According to hybrid DFT (HSE06), the lead tin sulfide Pb2SnS4 (Pbam) has a theoretical minimum direct band gap of 1.65 eV.

According to DFT (PBE), the iridium arsenide IrAs2 (Pa-3) has a crystal density of 10.47 g/cm^3, a formation energy with respect to competing phases of 172 meV per atom, a cohesive energy (E_coh) of 4.72 eV per atom and a density of states at the Fermi level of 0.93 per eV per atom. Experimentally, IrAs2 (P21/c) has a density of 10.86 g/cm³ (300 K).

At the r2SCAN+U+rVV10 level, WMoBr6 (P-62m) shows a heat of formation of -0.75 eV per atom.

At the DFT (r2SCAN) level, AgMgPtO4 (Imma) shows a heat of formation of -1.07 eV per atom.

According to r2SCAN+rVV10, Heusler Ni2MnSn has a bulk modulus of 159 GPa.

According to DFT (r2SCAN), the rubidium lithium beryllium hydride RbLiBe2H6 (C2) has an atomic volume of 11.9 Å³ per atom.

According to hybrid DFT (HSE06), Na2(N3)F (C2/m) has a theoretical VBM–CBM gap of 5.39 eV.

According to rev-vdW-DF2, Ti2PTe2 (P-3m1) has a total magnetic moment per atom of 0.00 μ_B/atom.

According to RPBE, Na2WO4 (Fd-3m) (compare: elements) has a GGA-RPBE atomic volume of 14.94 Å³ per atom and an E_form (GGA-RPBE) of -2.080 eV per atom. Measurements on it find a volume of 13.59 Å³/atom (298 K, diffraction) and a formation enthalpy of -1547 kJ/mol (cubic, 298 K).

At the rev-vdW-DF2 level, GeCl2 (Pnma) shows an atomic volume of 24.9 Å³ per atom.

At the r2SCAN+U level, the lithium manganese indium oxide LiMn2InO4 (Cmmm) shows a theoretical minimum direct band gap of 2.06 eV.

At the r2SCAN+rVV10 level, the lanthanum nickel oxide LaNiO3 (R-3c) shows a theoretical VBM–CBM gap of 0.71 eV. Experimentally, LaNiO3 (R-3c) has a band gap of 0 eV (a metal, no gap).

At the a Pourbaix diagram (r2SCAN+U, with tabulated energies of ions and oxides) level, the lithium nickel aluminum oxide Li2NiAlO4 (P-1) (pH: 7) shows a thermodynamic driving force for aqueous decomposition at pH 7 and a potential of 1.23 V of 0.20 eV per atom, a dissolved plus gaseous atom fraction on an O- and H-free basis (pH = 7, E = 1.23 V) of 75 % and a volume of oxygen-bearing solid decomposition products relative to the original volume at 1.23 V and pH 7 of 0.7.

At the r2SCAN+U level, the calcium yttrium manganese oxide CaYMn2O6 (Pmc21) shows a heat of formation of -2.81 eV per atom.

According to DFT (r2SCAN), Sr2NiIrO6 (Fm-3m) has a total magnetic moment per atom of 0.50 μ_B/atom.

At the r2SCANh level, the potassium aluminum sulfide KAlS2 (I-4m2) shows an atomic volume of 22.6 Å³ per atom.

According to r2SCAN+D4, 2H-WSe2 (P63/mmc) has an E_exf per unit area of 20.5 meV/Å^2, a single-layer E_vac − E_VBM (E_vac − EF for a metal) of 5.32 eV, an isolated-layer net areal moment density m/A of 0 μB per nm², a theoretical difference between the minimum direct gap and the fundamental band gap of the freestanding monolayer of 0.00 eV and a theoretical Eg(monolayer) − Eg(bulk) of 0.52 eV.

At the DFT (r2SCAN) level, RbNb3O2N4 (Immm) shows a heat of formation of -1.59 eV per atom.

At the r2SCAN+U+rVV10 level, the sodium manganese oxide Na4Mn5O10 (C2/m) shows a largest site-resolved magnetic moment of 3.31 μ_B, a saturation magnetization of 0.00 T and a ferromagnetic stabilization energy relative to the lowest competing magnetic order of -22 meV per magnetic atom.

According to DFT (r2SCAN), the cerium cobalt phosphide CeCo2P2 (P4/nmm) (remark: the magnetic order is undecided) has a total magnetic moment per atom of 0.00 μ_B/atom.

According to DFT (r2SCAN), the copper gallium aluminum oxide Cu3Ga4AlO12 (R3) has a theoretical VBM–CBM gap of 1.20 eV.

According to hybrid DFT (HSE06), the cesium vanadium chloride CsVCl3 (P63/mmc) has an electronic band gap at the HSE06 level of 4.36 eV.

At the r2SCAN+D4 level, HP2O2F3 (P-1) shows a crystal density of 2.17 g/cm^3 and a formation energy with respect to competing phases of 107 meV per atom.

At the LAK level, intermetallic SrCaPb (Pnma) shows a theoretical offset of the lowest direct bandgap above the fundamental bandgap in the LAK meta-GGA of 0.02 eV.

According to DFT (r2SCAN), the barium lanthanum bismuth oxide Ba2LaBiO6 (C2/m) has a crystal density of 7.00 g/cm^3 and a formation energy with respect to competing phases of -85 meV per atom.

At the DFT (r2SCAN) level, PdAl2 (Fm-3m) shows a heat of formation of -0.63 eV per atom.

According to G0W0 from r2SCAN (with r2SCAN's spin-orbit coupling added), the rubidium beryllium hafnium oxide Rb2BeHfO4 (I-4) has a theoretical Eg^dir (G0W0+SOC) of 6.18 eV and a theoretical minimum direct gap minus fundamental gap from G0W0 with spin-orbit coupling of 0.00 eV.

At the r2SCAN+rVV10 level, NaBC (P63/mmc) (remark: without LO-TO splitting) shows a highest optical phonon frequency at Γ of 1075 cm^-1.

According to r2SCAN+rVV10, PtSbI (P42/mmc) has a total magnetic moment per atom of 0.00 μ_B/atom.

At the r2SCAN+rVV10 level, the europium bismuth nitride Eu3BiN (Pm-3m) shows a crystal density of 8.90 g/cm^3, a formation energy with respect to competing phases of 17 meV per atom, a cohesive energy (E_coh) of 4.12 eV per atom and a density of states at the Fermi level of 0.60 per eV per atom.

According to r2SCANh, Rb2Sr2Te2O9 (P-3m1) has an atomic volume of 14.6 Å³ per atom.

According to DFT (r2SCAN), MoPt (P4/mmm) has a rigidity modulus of 151 GPa and a modulus of elasticity in tension of 387 GPa.